* L12 Ru₃Nb(311) slab, t_film = 7.0 Å: DFT-LDA electron work function 4.3 eV
* CaRh2GeP in I4mm, (100) surface, 4.0 Å film: MS0 (remark: doubtful: it includes the strain energy of another functional's geometry) surface energy 1.4 J/m^2
* HfZr4Co5 in P4/mmm, Y substituting for Zr (site 1 of 2), 1 in 16: DFT (PBEsol) lattice constant a 3.150 Å, cell length c 15.68 Å, average of the 8 shortest interatomic distances from the doping site 2.822 Å, ΔV/V (per-atom volumes) 0.768 %
* Bi₂SbGaTe₆, 2D sheet: DFT-LDA electron affinity χ 5.1 eV
* tetragonal intermetallic MnCo₃Ga₄ in P4/mmm: PET-OMat-S (machine-learned potential) mean atomic volume 12 Å3/atom
* tetragonal scandium silver telluride (ScAgTe₂) in P4̄2₁m, (001)-oriented surface, t_film = 4.6 Å: HSE06 hybrid DFT surface energy 0.1 J/m^2
* CsC2N5 in C2/c, B substituting for C (2-fold site), 1 in 8: r2SCAN meta-GGA ΔE_sub 1.9 eV
* monoclinic intermetallic FeCo₃PtNi₃ in P2/m: r2SCAN meta-GGA density of states N(E) averaged over approximately EF ± 0.4 eV 0.835 states/eV per atom, spin polarization near EF -66.58 %, largest local magnetic moment (spin contribution) 3.048 μ_B
* orthorhombic cobalt hafnium zirconium silicide (Co₆Hf₂ZrSi₆) in Fmmm, Ga_Si defect (site 2 of 2), 1/18 substitution: r2SCAN meta-GGA lattice constant a 5.253 Å, cell length b 9.574 Å, cell length c 15.76 Å, average of the 5 shortest interatomic distances from the doping site 2.312 Å, ΔV/V (per-atom volumes) 0.528 %
* USiS in P4/nmm: v2-sregTM density of states N(E) averaged over approximately EF ± 0.4 eV 1.226 states/eV per atom, spin polarization near EF 58.04 %, largest local magnetic moment (spin contribution) 1.696 μ_B
* rhombohedral Fe (iron) in R3̄m: SevenNet-0 (machine-learned potential) mean atomic volume 10 Å3/atom; vs measured: Fe (Im-3m): volume 11.77 Å³/atom (300 K, diffraction)
* monoclinic lanthanum yttrium iridium oxide (LaY₅Ir₂O₁₄) in C2/m: r2SCAN meta-GGA mean interatomic distance between lanthanum and its 4 nearest neighbouring atoms 2.427 Å, mean interatomic distance between yttrium and its 4 nearest neighbouring atoms 2.269 Å
* monoclinic intermetallic Zr₂Cu₂Ga₃ in P2₁/m, Hᵢ× defect, 28-atom supercell, elemental reference states: SOGGA (remark: doubtful: it includes the strain energy of another functional's geometry) formation enthalpy -0.3 eV
* tetragonal RbCl₂F(110) slab in P4/mmm, t_film = 16.8 Å: WC surface energy 0.1 J/m^2
* BeO in Pm-3n, F substituting for O, 1 in 24: r2SCAN meta-GGA lattice constant a 4.663 Å, average of the 4 shortest interatomic distances from the doping site 1.816 Å, ΔV/V (per-atom volumes) 1.361 %
* cubic yttrium tungsten copper oxide (YW₄Cu₃O₁₂) in Im3̄: DFT (PBEsol) ΔEf -1.7 eV atom⁻¹
* Zr3GeO in Cmcm, (100) surface, 5.3 Å film: r2SCAN meta-GGA average nearest-neighbor distance ⟨dNN⟩ 2.324 Å, film thickness measured between the outermost atomic centers 4.019 Å, shortest interatomic distance d_min 2.182 Å
* Ag7Cu2 in P-1, (100) surface, 4.8 Å film: HSE06 hybrid DFT (remark: doubtful: a label or description may not fit the structure that was computed) electron work function 3.9 eV
* monoclinic yttrium iron fluoride (YFeF₆) in C2/m: rVV10 magnetic moment 0.6 μB per atom
* orthorhombic InCuSbS₄ in Imma: r2SCAN meta-GGA ΔEf -0.5 eV atom⁻¹
* trigonal nickel copper antimonide (NiCuSb₂) in P3̄m1, (112̄0)-oriented surface, t_film = 6.1 Å: r2SCAN meta-GGA electron work function 4.7 eV
* hexagonal GaTi₄C₂As(112̄0) slab in P6̄m2, t_film = 4.6 Å: r2SCAN meta-GGA surface energy 2.3 J/m^2
* monoclinic copper rhodium selenide (Cu₂RhSe₄) in P2/m: DFT (PBEsol) density of states N(E) averaged over approximately EF ± 0.2 eV 0.397 states/eV per atom, Hill shear modulus 29.08 GPa, modulus of elasticity (Hill average) 79.47 GPa, Voigt-Reuss-Hill Poisson ratio ν_VRH 0.366, longitudinal acoustic velocity (polycrystalline average) 4.429 km/s, vt (polycrystal) 2.035 km/s
* SrI2 in Pbca: AM05 theoretical widest band gap in the vicinity of the Fermi level 4.191 eV, theoretical ε(lowest unoccupied) − ε(highest occupied) 4.191 eV